{"formula": "Li2MnCoAs2", "sg": "P-4m2", "case": "+1.2% biaxial strain in the (001) plane", "xc": "DFT (PBE)", "remark": "doubtful", "unit-cell edge length a [Å]": 3.862, "c-axis length [Å]": 6.202, "mass density [g/cm^3]": 4.983, "⟨dNN⟩ [Å]": 2.502, "distance from cobalt to the closest atom in its first coordination shell [Å]": 2.412, "longest Co–X distance (X = first-shell neighbor) [Å]": 2.834}
{"formula": "Sc3CoC4", "sg": "Immm", "case": "+4.5% biaxial strain in the (001) plane", "xc": "PET-MAD-S 1.6 (machine-learned potential)", "V/N [A^3/atom]": 11.7, "lab value": "unstrained Sc3CoC4 (Immm): volume 11.11 Å³/atom (293 K, diffraction)"}
{"formula": "Mg2TaSb3O12", "sg": "Cmm2", "xc": "HSE06@PBE", "calculated lowest direct bandgap [eV]": 3.817}
{"formula": "CrPbO4", "sg": "Cmmm", "case": "-1% biaxial strain in the (001) plane", "xc": "SevenNet-l3i5 (machine-learned potential)", "strain energy [meV per atom]": 1.300, "average of the two in-plane principal stresses (tension taken as positive) [GPa]": -1.793}
{"formula": "ordered Hf0.5Ti0.5Si2", "sg": "Amm2", "xc": "DFT (PBE)", "V/N [A^3/atom]": 15.5}
{"formula": "Co4HfZrSi4", "sg": "C2/m", "case": "-2.4% biaxial strain in the (001) plane, other dimensions held", "xc": "PBE+rVV10L", "electronic DOS in a window of about ±0.2 eV centered on the Fermi energy [states/eV per atom]": 0.487}
{"formula": "stannite Cu2MnSnS4", "sg": "I-42m", "xc": "HSEsol", "highest spin magnetic moment among all atomic sites [Bohr magnetons]": 4.150, "lab value": "ordered moment 4.28 μB (for Mn, at 2 K, by neutron diffraction, on a single crystal)"}
{"formula": "BaSrRu2O6", "sg": "Amm2", "xc": "DFT (PBE)", "electronic DOS in a window of about ±0.2 eV centered on the Fermi energy [states/eV per atom]": 0.605, "spin polarization near the Fermi level [%]": -8.60, "highest spin magnetic moment among all atomic sites [Bohr magnetons]": 0.258}
{"formula": "ε-FeSi", "sg": "P2_13", "case": "+1.6% uniaxial strain along [111], other dimensions held", "xc": "r2SCAN meta-GGA", "remark": "without LO-TO splitting", "highest Γ-point phonon frequency [cm^-1]": 481, "lab value": "unstrained FeSi (cubic, P213): highest zone-centre phonon 466 cm⁻¹ (single crystal, 20 K, infrared reflectivity with Kramers-Kronig analysis)"}
{"formula": "PbCdS2", "sg": "P4/mmm", "xc": "MS2", "electronic DOS in a window of about ±0.2 eV centered on the Fermi energy [states/eV per atom]": 0.111}
{"formula": "GdAgGe", "sg": "P-62m", "case": "-0.8% biaxial strain in the (0001) plane", "xc": "PET-OMat-S (machine-learned potential)", "strain energy [meV per atom]": 0.835, "average of the two in-plane principal stresses (tension taken as positive) [GPa]": -0.774}
{"formula": "MnCr2S4", "sg": "C2/m", "xc": "DFT (PBEsol)", "E_f [eV/atom]": -0.70}